orthorhombic CdSb [Pbca] | r²SCAN with spin–orbit coupling | r2SCAN gap with the coupling 0.33 eV [experimental value: band gap 0.5 eV]
monoclinic Cs4Bi2O5 [Cm] | r²SCAN with spin–orbit coupling | r2SCAN gap with the coupling 3.12 eV
monoclinic KPaGeO5 [C2/c] | r²SCAN with spin–orbit coupling | r2SCAN gap with the coupling 3.35 eV
trigonal Cs3Li2ScBr8 [P-3m1] | r²SCAN with spin–orbit coupling | r2SCAN gap with the coupling 2.47 eV
tetragonal AcPaS4 [P4/mmm] | r²SCAN with spin–orbit coupling | r2SCAN gap with the coupling 0.49 eV
orthorhombic Sr6Br5Cl7 [Amm2] | r²SCAN with spin–orbit coupling | r2SCAN gap with the coupling 5.51 eV
orthorhombic CsLiAgCl3 [Cmcm] | r²SCAN with spin–orbit coupling | r2SCAN gap with the coupling 3.41 eV
orthorhombic KAg2NbSe4 [Ama2] | r²SCAN with spin–orbit coupling | r2SCAN gap with the coupling 1.59 eV
trigonal Ba3(SH)4S [P-3m1] | r²SCAN with spin–orbit coupling | r2SCAN gap with the coupling 3.16 eV
monoclinic Cs2SnTeS2 [C2/m] | r²SCAN with spin–orbit coupling | r2SCAN gap with the coupling 1.98 eV
monoclinic NaCl·2H2O [P2_1/c] | r²SCAN with spin–orbit coupling | r2SCAN gap with the coupling 5.77 eV
orthorhombic NaTaSb2O8 [Cmmm] | r²SCAN with spin–orbit coupling | r2SCAN gap with the coupling 2.40 eV
tetragonal zircon BiVO4 [I41/amd] | r²SCAN with spin–orbit coupling | r2SCAN gap with the coupling 2.66 eV
monoclinic Al(H2PO2)3 [C2/c] | r²SCAN with spin–orbit coupling | r2SCAN gap with the coupling 6.29 eV
monoclinic C10H21ClN2O [P2_1] | r²SCAN with spin–orbit coupling | r2SCAN gap with the coupling 3.22 eV
BiZr3F15 [P-1] | r²SCAN with spin–orbit coupling | r2SCAN gap with the coupling 5.41 eV
Rb3Y(BO3)2 [P-3m1] | r²SCAN with spin–orbit coupling | r2SCAN gap with the coupling 3.30 eV
monoclinic Ga2Te2Se [Cc] | r²SCAN with spin–orbit coupling | r2SCAN gap with the coupling 0.97 eV [experimental value: Ga2Te2Se (defect zincblende with ordered vacancy planes, F-43m): band gap 1.22 eV (optical transmission and reflectance)]
monoclinic Na2LaBiO4 [P2/m] | r²SCAN with spin–orbit coupling | r2SCAN gap with the coupling 1.85 eV
BaCu2F8 [I-4] | r²SCAN with spin–orbit coupling | r2SCAN gap with the coupling 1.92 eV
tetragonal NaLi2Cl3 [I4/mmm] | r²SCAN with spin–orbit coupling | r2SCAN gap with the coupling 6.58 eV
LiMgRhF6 [P42nm] | r²SCAN with spin–orbit coupling | r2SCAN gap with the coupling 2.52 eV
K2TlSc3F12 [R-3m] | r²SCAN with spin–orbit coupling | r2SCAN gap with the coupling 5.46 eV
Ca3GeCl8 [R-3m] | r²SCAN with spin–orbit coupling | r2SCAN gap with the coupling 3.98 eV